DFT results

Within DFT (LDA), Al1 In1 O3 in R32, No. 155 is found to have a volume of 10.3 Å³ per atom.

Within PET-MAD-S 1.6 (machine-learned potential), In3GaSbP3 in R3m is found to have a volume of 26.4 Å³ per atom.

In2GaAs2Sb in P3m1 was studied in PET-OMat-S (machine-learned potential), where its volume equals 29.9 Å³ per atom.

lanthanum borate (LaBO₃) in Pnma, No. 62 was studied in SevenNet-l3i5 (machine-learned potential), where its volume equals 12.6 Å³ per atom. Measurements on it find a volume of 12.39 Å³/atom (296 K, diffraction).

Within MACE-MPA-0 (machine-learned potential), Cr1 Mo1 N6 Ti4 in C2/m, No. 12 is found to have a volume of 9.4 Å³ per atom.

Within DFT-PBE, Au1 Ni1 Sb2 in P3̄m1, No. 164 is found to have a volume of 20.9 Å³ per atom.

Within RPBE, Ni1 Ru1 Si4 in P4/mmm, No. 123 is found to have a volume of 14.5 Å³ per atom.

nickel germanide (NiGe) in R3̄m, No. 166 was studied in DFT (LDA), where its volume equals 12.3 Å³ per atom. In experiments on NiGe (Pnma), the volume is 13.40 Å³/atom (diffraction).

Within DFT-PBE, copper cobalt sulfide (CuCo₂S₄) in Fd3̄m, No. 227 is found to have a volume of 15.2 Å³ per atom. Experiment gives CuCo2S4 (Fd-3m) a volume of 15.14 Å³/atom (diffraction).

Within r2SCAN+D3(BJ), MgCd2ZnSe4 in I-4 is found to have a volume of 26.1 Å³ per atom.

L12 Pt3Zn in Pm-3m was studied in PET-OMat-S (machine-learned potential), where its volume equals 15.1 Å³ per atom. Measurements on Pt3Zn (Pm-3m) find a volume of 14.75 Å³/atom (diffraction).

ordered Sn₀.₅Ge₀.₅O₂ in P4̄2₁m, No. 113 was studied in MACE-MPA-0 (machine-learned potential), where its volume equals 11.1 Å³ per atom.

Within r2SCAN+rVV10, Pb2CaWO6 in I4/m is found to have a volume of 13.9 Å³ per atom.

Co1 Ni1 Pd2 in P6̄m2, No. 187 was studied in EAM (force field), where its volume equals 13.2 Å³ per atom.

Br1 Ca2 Cl5 Rb2 in Cmmm, No. 65 was studied in PET-OMat-S (machine-learned potential), where its volume equals 32.9 Å³ per atom.

Ge1 Sb2 Sn1 Te5 in Cm, No. 8 was studied in PET-OMat-S (machine-learned potential), where its volume equals 33.7 Å³ per atom.

HfZrAl6 in I4mm was studied in DFT-PBEsol, where its volume equals 16.9 Å³ per atom.

Al4 Ni1 in I4/m, No. 87 was studied in EAM (force field), where its volume equals 14.2 Å³ per atom.

ordered Hf₀.₅Zr₀.₅N in P4/mmm, No. 123 was studied in DFT-PBEsol, where its volume equals 11.6 Å³ per atom.

Within DFT-PBEsol, ordered Al₀.₂₅Ga₀.₇₅N in Pm3̄m, No. 221 is found to have a volume of 9.1 Å³ per atom.

Within DFT-PBEsol, cubic gallium arsenide is found to have a volume of 22.7 Å³ per atom. When it is measured, the volume is 22.59 Å³/atom (diffraction).

HfSn3O8 in P3m1 was studied in DFT-PBEsol, where its volume equals 29.1 Å³ per atom.

Within DFT-PBEsol, Al2SbAs in R3m is found to have a volume of 26.1 Å³ per atom.

C2 Ta1 V1 in R3̄m, No. 166 was studied in DFT-PBE, where its volume equals 10.2 Å³ per atom.

Within DFT-PBEsol, ordered Ga₀.₅Al₀.₅N in R3m, No. 160 is found to have a volume of 10.9 Å³ per atom.

Within DFT-PBE, HgZnSe2 in P3m1 is found to have a volume of 27.0 Å³ per atom.

Cs1 H6 K1 O6 Sn1 in R3, No. 146 was studied in MACE-MPA-0 (machine-learned potential), where its volume equals 12.6 Å³ per atom.

Within EAM (force field), FeCoPt6Ni4 in I4/mmm is found to have a volume of 12.7 Å³ per atom.

Within PET-MAD-S 1.6 (machine-learned potential), ordered InSb₀.₇₅P₀.₂₅ in P4̄3m, No. 215 is found to have a volume of 32.4 Å³ per atom.

Ag1 Mg1 Zn1 in Cmcm, No. 63 was studied in DFT-r2SCAN, where its volume equals 17.8 Å³ per atom.

Cd1 Hg3 Se2 Te2 in Cmm2, No. 35 was studied in DFT-r2SCAN, where its volume equals 32.4 Å³ per atom.

N6 Nb1 Ta3 V2 in P3, No. 143 was studied in DFT-PBE, where its volume equals 10.9 Å³ per atom.